First-principles data

Formula & Symmetry & Case & observed & Theory & Remark & Mean atomic volume [Å3/atom] \\
\hline
RuRhPtAl$_3$ & Amm2, No. 38 & (001) in-plane biaxial strain of +3% & - & HSE06 hybrid DFT & - & 14 \\
Ni$_3$InC & Pm-3m, No. 221 & - & - & vdW-DF3-opt2 & - & 11 \\
MoNbAl$_2$ & P4/mmm, No. 123 & - & - & r2SCAN meta-GGA & - & 16 \\
Ca$_2$LaTaO$_6$ & R-3, No. 148 & - & - & DFT (PBEsol) & - & 14 \\
B2Al3P3Sb2 & R3m & - & - & PET-OMAD-S (machine-learned potential) & - & 19 \\
CaGaPO & P3m1 & - & - & TM & - & 18 \\
monoclinic Cu$_2$GeS$_3$ & Cc, No. 9 & uniaxial [001] strain of -0.8% & - & HISS & - & 18 \\
PtPd2Zn & Pmmm & - & - & r2SCAN meta-GGA & - & 15 \\
AuInTe$_2$ & I-42d, No. 122 & - & - & r2SCAN meta-GGA & - & 33 \\
Cs2MgI2Cl2 & I4/mmm & -1.5% uniaxial strain along [100] & - & r²SCAN+D3(BJ)-ATM & - & 36 \\
AgSc$_2$AsSe$_2$ & I-4m2, No. 119 & uniaxial [100] strain of +3% & - & revTPSS & - & 28 \\
ordered Cs$_{0.5}$Li$_{0.5}$Cl & P4/nmm, No. 129 & - & - & MACE-MPA-0+D3(BJ) (machine-learned potential) & - & 28 \\
ordered Mg$_{0.5}$Zn$_{0.5}$O & P4/mmm, No. 123 & P = 5 GPa & - & rigid-ion Morse (force field) & - & 9 \\
ZrTa5Pt2 & P-4m2 & - & - & r2SCAN meta-GGA & - & 18 \\
Ni$_2$Al$_3$ & P6$_3$/mmc, No. 194 & - & - & DFT-LDA & - & 14 \\
WSi & P4/nmm & - & - & r²SCAN+SOC & - & 14 \\
B3 ZnO & - & uniaxial [001] strain of -1.2% & unstrained ZnO (P63mc): volume 11.90 Å³/atom (293 K, diffraction) & PBEsol0 & - & 12 \\
Li$_2$PbGeSe$_4$ & I-42m, No. 121 & - & - & DFT (PBEsol) & - & 23 \\
Lu$_4$S & R-3m, No. 166 & - & - & MACE-MPA-0 (machine-learned potential) & - & 26 \\
rhombohedral Ba$_2$BiSbO$_6$ & - & - & volume 15.66 Å³/atom (diffraction) & AM05 & - & 16 \\
C$_{2}$InSc$_{4}$Si & No. 187 & - & - & HSE06 hybrid DFT & - & 17 \\
As$_{2}$Li$_{3}$Lu & No. 12 & - & - & N12 & - & 16 \\
PbGe$_4$C & P3m1, No. 156 & - & - & HSE06 hybrid DFT & - & 20 \\
ordered Si$_{0.625}$Ge$_{0.375}$ & P1, No. 1 & - & - & MACE-MPA-0 (machine-learned potential) & - & 19 \\
PdSeO$_3$ & P2$_1$/m, No. 11 & (001) in-plane biaxial strain of -2.4% & unstrained PdSeO3 (P21/m): volume 15.14 Å³/atom (193 K, diffraction) & r²SCAN+rVV10 & - & 15 \\
LuScAu2O6 & P2/m & - & - & HSE06 hybrid DFT & - & 13 \\
Y$_3$CuSnS$_7$ & P6$_3$, No. 173 & - & - & r2SCAN meta-GGA & - & 21 \\
ordered Ba$_{0.75}$Ca$_{0.25}$Si$_2$ & R32, No. 155 & - & - & HISS & - & 24 \\
Ca$_2$Cu$_2$In & Immm, No. 71 & - & - & DFT (PBEsol) & - & 22 \\
CoPt$_3$O$_6$ & Cmmm, No. 65 & - & - & HSE06 hybrid DFT & not the ground state & 11 \\
Co$_2$Al$_2$Si & P-3m1, No. 164 & uniaxial [0001] strain of -2% & - & HSE06 hybrid DFT & - & 12 \\
CrGa$_2$ & P6/mmm, No. 191 & - & - & HISS & - & 17 \\